Computed values

When Y3Ni2CuAl3 [P-62m] is calculated with PBEsol, the enthalpy of formation is -0.56 eV atom⁻¹.
As measured, Fe3Sn (D0_19, P63/mmc) has an ordered moment of 2.27 μB (for Fe, 77 K). When Fe3Sn [P63/mmc] (spins 120° order) is calculated with AM05, the density of states within about 0.2 eV of the Fermi energy is 1.662 states/eV per atom, the max. atomic spin moment m_s is 1.830 Bohr magnetons and the ΔE vs. the FM-start solution is 235.6 meV per Fe atom.
When ScNi6Zn [P-6m2] is calculated with SevenNet-l3i5 (machine-learned potential), the volume per atom is 12.0 Å^3/atom.
When Sc4In3N7 [I4/mmm] (+0.5% biaxial strain in the (001) plane) is calculated with PBEsol, the effective mass of electrons is 0.29 mₑ.
We ran r2SCAN on Nb2MoIr [Fm-3m] (remark: without LO-TO splitting) and found that its highest phonon wavenumber at q = 0 (without LO–TO splitting) is 218 cm-1.
When BeMn3Te4 [P-4m2] (+2.25% uniaxial strain along [110]) is calculated with SevenNet-l3i5 (machine-learned potential), the strain-induced change in total energy is 1.290 meV atom⁻¹ and the uniaxial stress σ (positive in tension) is 0.627 GPa.
We ran r2SCAN on Pt4Ru5 [I4/mmm] (remark: doubtful: the k-mesh, or the interpolation on it, may be too coarse) and found that its density of states within about 0.2 eV of the Fermi energy is 1.137 states/eV per atom.
When SnS2 [R-3m] is calculated with r2SCAN+D3(BJ), the volume per atom is 23.0 Å^3/atom.
We ran MACE-MPA-0 (machine-learned potential) on MnFe2PtNi4 [P4/mmm] and found that its elastic stiffness coefficient c44 is 124.7 GPa, its Hill-averaged Poisson ratio is 0.297, its longitudinal sound velocity v_l (polycrystalline) is 5.391 km/s, its v_t (polycrystal) is 2.895 km/s and its Θ_D (elastic) is 419.4 K.
We ran r2SCAN on Mo2IrNiSi2 [F-43m] (at 2 GPa) and found that its unit-cell parameter a is 11.36 angstrom, its crystallographic density D_x is 9.053 g/cm3, its nearest-neighbor distance averaged over all atoms is 2.401 angstrom, its shortest bond length from Ir to its first coordination sphere is 2.447 angstrom, its largest Ir–ligand distance in the first coordination shell is 2.560 angstrom and its relative volume variation is -0.903 %.
We ran PBEsol on Mn2AlZn [P4/mmm] and found that its enthalpy of formation is -0.07 eV atom⁻¹.
When Mg2Pd5Ag3Au2 [Cm] (at 5 GPa) is calculated with TM, the volume per atom is 15.3 Å^3/atom.
When Sr2Ti2Sb2OF2 [I4/mmm] (-1% biaxial strain in the (001) plane) is calculated with r2SCAN, the computed energy gap is 0.00 eV.
When Fe3Co3Pt2 [P4mm] is calculated with SCAN+rVV10, the density of states within about 0.2 eV of the Fermi energy is 0.487 states/eV per atom, the spin polarisation in the vicinity of the Fermi level is -37.91 % and the max. atomic spin moment m_s is 3.111 Bohr magnetons.
When Ga5N2As3 [R3m] (on the lattice of Ga5N2P3) is calculated with PBEsol, the density of states within about 0.2 eV of the Fermi energy is 0.064 states/eV per atom.
We ran rVV10 on Sb4TeSe3Cl4 [P3m1] (-1.6% biaxial strain in the (0001) plane) and found that its computed energy gap is 0.80 eV.
When CoPt3Ni4 [Imm2] (+2% biaxial strain in the (100) plane) is calculated with EAM (force field), the strain-induced change in total energy is 3.944 meV atom⁻¹ and the average in-plane normal stress (+ tensile, − compressive) is 2.479 GPa.
We ran vdW-DF3-opt2 on Ta2MoSiC4 [P3m1] and found that its volume per atom is 12.9 Å^3/atom.
We ran PBEsol on CaV2O6 [C2/m] (-1.2% biaxial strain in the (001) plane) and found that its volume per atom is 14.3 Å^3/atom.
We ran HSE06 on ordered Cd0.5Zn0.5S0.25Te0.75 [R3m] (on the lattice of Mg2Zn2STe3) and found that its nearest-neighbor distance averaged over all atoms is 2.601 angstrom and its average of the 4 shortest interatomic distances from the Cd site is 2.723 angstrom.
Experiment gives Sc2O3 (Ia-3) a volume of 11.80 Å³/atom (diffraction). When B-type Sc2O3 is calculated with HSE06, the volume per atom is 11.0 Å^3/atom.
When KYCl2Br2 [R3m] is calculated with r2SCAN, the crystallographic density D_x is 3.253 g/cm3, the nearest-neighbor distance averaged over all atoms is 2.868 angstrom, the unit-cell parameter a is 5.062 angstrom, the lattice constant c is 24.75 angstrom and the average of the 8 shortest interatomic distances from the K site is 3.324 angstrom.
We ran GFN1-xTB (tight binding) on r-BN (+4.5% shear strain between [1-100] and [11-20]) (remark: doubtful) and found that its directionally averaged hole effective mass (harmonic mean) is 1.297 mₑ.
We ran PET-OMat-S (machine-learned potential) on V3MnGa2C2 [P-6m2] and found that its volume per atom is 11.8 Å^3/atom.